First-principles data

- Pt1 Si1 V1 (F-43m), in the VCoSi lattice: PBEsol theoretical energy gap 0.0 eV
- Ir7Ni (C2/m): GFN1-xTB (tight binding) softest optical mode frequency at q = 0 (negative if unstable) 59.39 cm^-1
- Ge5 Hf1 N8 (I-4): r2SCAN electron band mass 0.23 m₀
- CeAgSn (P63mc): PBEsol volume per atom 24 Å³/atom
- Ba1 O6 Sr1 Zr2 (P4/mmm), +1.8% shear, axes [100] and [001]: PBEsol strain energy 1.148 meV atom⁻¹, tangential stress 1.420 GPa
- Cd1 Cl1 Cs1 I2 (Pmmm), -0.5% (010) biaxial strain: PBE maximum first-shell bond length around cesium 4.464 Å, lattice strain perpendicular to the (010) planes 0.291 %
- ordered Hf0.5Zr0.5N (P4/mmm), pressure: 3 GPa: PBEsol volume per atom 11 Å³/atom
- ordered Mg0.5Zn0.5O (Pmn2_1): PBEsol theoretical energy gap 1.7 eV [lab value: Mg0.5Zn0.5O (alloy): band gap 4.5 eV (film)]
- Co1 Ni1 Pt1 (P3m1): SevenNet-0 (machine-learned potential) softest optical mode frequency at q = 0 (negative if unstable) 84.01 cm^-1
- Cd2SSe (P3m1): PBEsol crystal density 5.308 g/cm3, average nearest-neighbor distance 2.560 Å, cell parameter a 4.203 Å, unit cell dimension c 20.61 Å, avg. NN distance at the Cd site (4 neighbors) 2.575 Å
- Ge5 Pb3 Sn2 (R3m): PET-OMAD-S (machine-learned potential) C44 14.40 GPa
- cubic barium titanate (Pm-3m), pressure: 3 GPa: PBEsol volume per atom 12 Å³/atom [lab value: BaTiO3 (Pm-3m) at ambient pressure: volume 12.89 Å³/atom (diffraction)]